DFT results

NaCuHf2Se5 (sodium copper hafnium selenide) [Cmcm] | hybrid DFT (HSE06) | volume per atom 24.1 Å3/atom [measured: volume 23.10 Å³/atom (diffraction)]
NaCo2O4 (sodium cobalt oxide) [C2/m] | DFT (r2SCAN) | volume per atom 10.5 Å3/atom
BiSb (bismuth antimonide) [Pnma] | r2SCAN+D4 | volume per atom 33.4 Å3/atom
Cs2HfF6 [P-3m1] | DFT (r2SCAN) | volume per atom 19.6 Å3/atom [measured: volume 19.65 Å³/atom (diffraction)]
Cs2MnCl6 (cesium manganese chloride) [Fm-3m] | r2SCAN+U | volume per atom 30.4 Å3/atom
KAgCdTe2 (potassium silver cadmium telluride) [I-4m2] | DFT (r2SCAN) | volume per atom 31.6 Å3/atom
Gd2CdS4 (gadolinium cadmium sulfide) [Fd-3m] | DFT (PBE) | volume per atom 26.4 Å3/atom
Na2Mn9O18 (sodium manganese oxide) [Pbam] | r2SCAN+U | volume per atom 10.9 Å3/atom
Rb3BO3 [P-1] | DFT (PBE) | volume per atom 22.0 Å3/atom
Cs2MnBr5 (cesium manganese bromide) [P4/mmm] | r2SCAN+U | volume per atom 38.9 Å3/atom
MgTiVO4 (magnesium titanium vanadium oxide) [P4_122] | r2SCAN+rVV10 | volume per atom 10.7 Å3/atom
Sr3SnSe4 [Cmc21] | r2SCAN+rVV10 | volume per atom 30.1 Å3/atom
Bi2CuO2I3 [P2_1/m] | r2SCAN+rVV10 | volume per atom 25.7 Å3/atom
KCuMn2F6 (potassium copper manganese fluoride) [R32] | DFT (r2SCAN) | volume per atom 13.5 Å3/atom
SbF3 [Cm] | PBE+D3 | volume per atom 16.6 Å3/atom [measured: SbF3 (Ama2): volume 16.76 Å³/atom (diffraction)]
CaBi2S4 [R-3m] | r2SCAN+rVV10 | volume per atom 25.4 Å3/atom
La2LuGe2 (lanthanum lutetium germanide) [P4/mbm] | DFT (r2SCAN) | volume per atom 27.0 Å3/atom
MgZnGeSe4 [I-4] | r2SCAN+rVV10 | volume per atom 25.5 Å3/atom
NaPd2H2 (sodium palladium hydride) [R-3m] | DFT (r2SCAN) | volume per atom 11.1 Å3/atom
Ni7Ti2O11 [C2/m] | r2SCAN+U | volume per atom 10.2 Å3/atom
BaCo2O4 [C2] | r2SCAN+U | volume per atom 15.8 Å3/atom
NaLaMgSb2 [P3m1] | DFT (r2SCAN) | volume per atom 30.8 Å3/atom
beta-Cs2SO4 | r2SCAN0 | volume per atom 20.1 Å3/atom [measured: volume 20.13 Å³/atom (diffraction)]
LaRu3Be2 intermetallic [P6/mmm] | DFT (r2SCAN) | volume per atom 15.3 Å3/atom
MoPo2 [P6_3/mmc] | r2SCAN+D4 | volume per atom 28.1 Å3/atom
Cs2RbAs [F-43m] | DFT (r2SCAN) | volume per atom 41.3 Å3/atom
Li2SiO3 [Cmc2_1] | DFT (PBE) | volume per atom 10.1 Å3/atom [measured: volume 9.83 Å³/atom (298 K, diffraction)]
Li3LuO3 [Pm-3m] | DFT (r2SCAN) | volume per atom 11.7 Å3/atom
Ta2MoSe6 (tantalum molybdenum selenide) [Cm] | r2SCAN+rVV10 | volume per atom 21.5 Å3/atom
LiFeO2 [P41212] | DFT (PBE) | volume per atom 11.7 Å3/atom
CoFe2Se4 (cobalt iron selenide) [I-4] | DFT (r2SCAN) | volume per atom 23.3 Å3/atom
UPtGe (uranium platinum germanide) [Pnma] | DFT (r2SCAN) | volume per atom 20.1 Å3/atom [measured: UPtGe (Imm2): volume 19.36 Å³/atom (diffraction)]